Simulation summary

| crystal | space group | case | theory | compression modulus [GPa] | lab value |
|---|---|---|---|---|---|
| Ba-Pd-Zn compound BaPd2Zn | R-3m | - | SevenNet-l3i5 (machine-learned potential) | 46 | - |
| LaPt4Ag | P-6m2 | - | PET-MAD-S 1.6 (machine-learned potential) | 159 | - |
| CdZn2MgS3Se | Cm | - | PET-OMAD-S (machine-learned potential) | 63 | - |
| ZrGeO4 | I41/a | at 5 GPa | PBEsol | 246 | ZrGeO4 (I41/a): bulk modulus = 238 GPa (high-pressure angle-dispersive powder X-ray diffraction) |
| Cd4SSeTe2 | I-42m | - | MACE-MPA-0 (machine-learned potential) | 39 | - |
| nickel magnesium antimonide (Ni4MgSb) | C2/m | - | PBEsol | 156 | - |
| K2NaOCl | P4/mbm | - | PBEsol | 25 | - |
| Ta4CO | C2/m | - | PBEsol | 265 | - |
| Ge9Si | I-4 | - | PBEsol | 70 | - |
| Y6TeS12 | R-3 | - | r2SCAN | 69 | - |
| Ge3Si6C | R3m | - | PET-OMAD-S (machine-learned potential) | 90 | - |
| Re-Pt compound RePt3 | I4/mmm | - | HISS | 346 | - |
| yttrium scandium indium nitride (YSc2InN) | P4/mmm | - | PET-MAD-S 1.6 (machine-learned potential) | 86 | - |
| Ag3CuGe2S4Te2 | P1 | - | PBEsol | 60 | - |
| Ba-Ni-Li compound Ba2NiLi | R3m | - | PBEsol | 13 | - |
| Mg3STe2 | Imm2 | - | PET-OMAD-S (machine-learned potential) | 40 | - |
| Ta3NbRu4 | Imm2 | - | PBEsol | 268 | - |
| niobium germanide (Nb2Ge3) | I4/mmm | - | PBEsol | 156 | - |
| magnesium gallium lead nitride (MgGa2PbN4) | I-42m | - | r2SCAN | 151 | - |
| iron aluminum silicide (FeAl2Si) | P63/mmc | - | PBEsol | 156 | - |
| potassium beryllium arsenide (KBe4As3) | P4/mmm | - | MACE-MPA-0+D3(BJ) (machine-learned potential) | 66 | - |
| rubidium gold chloride (Rb3AuCl2) | Immm | - | PET-OMAD-S (machine-learned potential) | 13 | - |
| silver cadmium lead sulfide (Ag2CdPbS4) | I-42m | - | PET-MAD-S 1.6+D3(BJ) (machine-learned potential) | 55 | - |
| V-Rh-Ag compound VRh2Ag | Ama2 | - | PET-OMat-S (machine-learned potential) | 174 | - |